Formula & Space group & Case & Method & Remark & Result & experiment \\
\hline
TaCoAl10 & R-3 & - & WC & - & near-Fermi-level density of states (DOS, window half-width ≈ 0.4 eV) 0.352 states/eV per atom & - \\
InAl2As3 & Imm2 & - & HSE06@PBE & - & calculated direct band gap 1.817 eV & - \\
2H-SnS2 & P-3m1 & -0.8% biaxial strain in the (0001) plane & PBE+D3 & - & mean atomic volume 23.0 A^3/atom & - \\
Sr2HfTiO6 & Pmm2 & - & DFT (PBE) & doubtful & directional harmonic mean hole mass ⟨1/m_h*⟩⁻¹ 1.324 m₀ & - \\
Cd4S3Se & C2/m & - & DFT (PBE) & - & mean atomic volume 21.6 A^3/atom & - \\
Sn3GeO8 & C2/m & +3% biaxial strain in the (001) plane & DFT (r2SCAN) & - & average electron effective mass 0.18 m₀ & - \\
B2Al2P3As & Amm2 & - & PET-OMAD-S+D3(BJ) (machine-learned potential) & without LO-TO splitting & highest-frequency Γ mode without LO–TO splitting 662 1/cm & - \\
BaPbSn2F8 & - & freestanding sheet & hybrid DFT (HSE06) & - & ionisation energy 6.78 eV & - \\
PbHgS2 & P3m1 & - & r²SCAN+rVV10 & - & E_form -0.33 eV atom⁻¹ & - \\
Ni4AgAuSn2 & P4/mmm & - & LAK & - & calculated bandgap 0.00 eV & - \\
cubic spinel cobalt ferrite & - & - & PBE+U & - & net magnetic moment μ 1.00 μ_B/atom & saturation moment per atom 0.529 μB (spinel) \\
Ti2NbAl5 & Pmm2 & -3% biaxial strain in the (100) plane & PET-OMat-S (machine-learned potential) & - & E(ε) − E(0) 17.09 meV per atom; direction-averaged in-plane stress σ_ip (positive for tension) -5.785 GPa & - \\
WPb2 & P6222 & - & DFT (PBE) & - & N(E_F) 0.660 states/eV per atom & - \\
La5Ni6Cd11 & Cmmm & - & DFT (PBE) & - & mean atomic volume 21.9 A^3/atom & - \\
fluorite-type CoSi2 & Fm-3m & -1% biaxial strain in the (001) plane & PET-OMat-S (machine-learned potential) & without LO-TO splitting & highest-frequency Γ mode without LO–TO splitting 346 1/cm & - \\
β-niobium subnitride & - & -3.6% biaxial strain in the (0001) plane & WC & doubtful: the k-mesh, or the interpolation on it, may be too coarse & near-Fermi-level density of states (DOS, window half-width ≈ 0.2 eV) 0.371 states/eV per atom & - \\
Ag2Si2O5 & P2 & - & SevenNet-0+D3(BJ) (machine-learned potential) & - & E_form -1.85 eV atom⁻¹ & - \\
Na2PtCrF7 & Cc & - & PBE+U & - & highest spin moment of any atom 2.980 μB & - \\
La2ScV & Pmm2 & - & PBE+rVV10L & doubtful: it includes the strain energy of another functional's geometry & E_form 0.49 eV atom⁻¹ & - \\
yttrium monoaluminate (YAlO3) & R32 & - & SevenNet-l3i5+D3(BJ) (machine-learned potential) & - & min. optical phonon freq. at Γ (imag. as negative) 130.0 1/cm & - \\
Pb3C2Ge & P63mc & - & PET-OMat-S (machine-learned potential) & - & bulk modulus B_0 53 GPa & - \\
LiPbH3 & Pm-3m & - & DFT (PBE) & - & Voigt-Reuss-Hill Poisson ratio ν_VRH 0.222; longitudinal sound speed in the polycrystalline material 3.686 km/s; polycrystalline transverse sound velocity 2.204 km/s; elastic Debye temperature θ_D 324.1 K & - \\
GaAlN2 & P3m1 & +2% biaxial strain in the (11-20) plane, other dimensions held & SevenNet-0 (machine-learned potential) & - & min. optical phonon freq. at Γ (imag. as negative) 180.6 1/cm & - \\
MgAu3 & P63/mmc & - & PBE+D3(BJ) & doubtful & N(E_F) 0.246 states/eV per atom & - \\
Na2Pd3Ni3Ge4 & P6/mmm & +0.5% uniaxial strain along [0001] & DFT (PBE) & - & near-Fermi-level density of states (DOS, window half-width ≈ 0.4 eV) 0.394 states/eV per atom; E(ε) − E(0) 0.250 meV per atom; uniaxial stress (+ tensile, − compressive) 0.756 GPa & - \\
scandium orthotantalate (ScTaO4) & Cmc21 & - & DFT (PBE) & - & average electron effective mass 2.28 m₀ & - \\
Cd2SSe & P-4m2 & +4.5% biaxial strain in the (001) plane & Stillinger-Weber (force field) & - & E(ε) − E(0) 31.80 meV per atom; direction-averaged in-plane stress σ_ip (positive for tension) 4.079 GPa & - \\
3C-SiC & F-43m & +2% biaxial strain in the (111) plane & PET-OMat-S (machine-learned potential) & - & mean atomic volume 10.9 A^3/atom & unstrained SiC (F-43m): volume 10.35 Å³/atom (diffraction) \\
YSc3AlN5 & Imm2 & +2.4% biaxial strain in the (010) plane & DFT (r2SCAN) & - & mean atomic volume 11.9 A^3/atom & - \\
tetragonal bismuthyl bromide & P4/nmm & - & DFT-LDA & - & calculated bandgap 2.05 eV & band gap 2.8 eV \\
Hf3P2S3 & P-62m & - & PET-MAD-S 1.6 (machine-learned potential) & - & min. optical phonon freq. at Γ (imag. as negative) 51.39 1/cm & - \\
Ta2N2PI & Pc & - & PBE+D3(BJ) & - & E_form -0.56 eV atom⁻¹ & - \\